Computed values

| Crystal | Symmetry | Method | V/N [Å3/atom] | experiment |
|---|---|---|---|---|
| Hf2Zr3P2Te4 | R-3m, No. 166 | r2SCAN+rVV10 | 23 | - |
| Cs2NaVSe4 | P21/m, No. 11 | r2SCAN+rVV10 | 33 | - |
| Li3Si9B36C | R3m, No. 160 | r2SCAN | 10 | - |
| CoNiSn6 | C2/m | r2SCAN | 22 | - |
| RhCuAgZn | F-43m, No. 216 | r2SCAN | 14 | - |
| K2LiSnCl5 | Cmc21, No. 36 | r2SCAN+rVV10 | 27 | - |
| Sr2Ir(OH)8 | P21/c, No. 14 | r2SCAN | 10 | volume = 9.55 Å³/atom (296 K, diffraction) |
| NaU(SO4)2·H2O | P3221, No. 154 | r2SCAN+U | 12 | volume = 12.30 Å³/atom (296 K, diffraction) |